Q: What does PET-OMat-S (machine-learned potential) give for LuO3Y [P3m1] (-0.5% uniaxial strain along [11-20])?
A: The cell volume per atom is 13.2 Å³ per atom.

Task: estimate the rigid-ion Morse (force field) result for Ba2O6SnTi [P4/mmm] (+3% uniaxial strain along [110]).
Answer: cell volume per atom 13.7 Å³ per atom

Task: estimate the PET-MAD-S 1.6 (machine-learned potential) result for Ga4PSb3 [Pmm2].
Answer: cell volume per atom 26.5 Å³ per atom

Task: estimate the PBE+D3(BJ) result for As2Sb2SeTe5 [Pm] (+0.5% biaxial strain in the (001) plane).
Answer: cell volume per atom 28.5 Å³ per atom

Task: estimate the PET-MAD-S 1.6 (machine-learned potential) result for Co3Ge2PtSi2 [Pm] (at 12 GPa).
Answer: cell volume per atom 12.2 Å³ per atom

Task: estimate the PBE result for La2PbS4 [I-42d] (+3% uniaxial strain along [110]).
Answer: cell volume per atom 24.7 Å³ per atom

Measurements on Al2Cu (I4/mcm) find a volume of 14.96 Å³/atom (diffraction).
Task: estimate the EAM (force field) result for Al2Cu [P4/mmm].
Answer: cell volume per atom 17.3 Å³ per atom

Q: What does LDA give for I2MoP2V [P-6m2] (at 1.5 GPa) (remark: doubtful)?
A: The cell volume per atom is 20.4 Å³ per atom.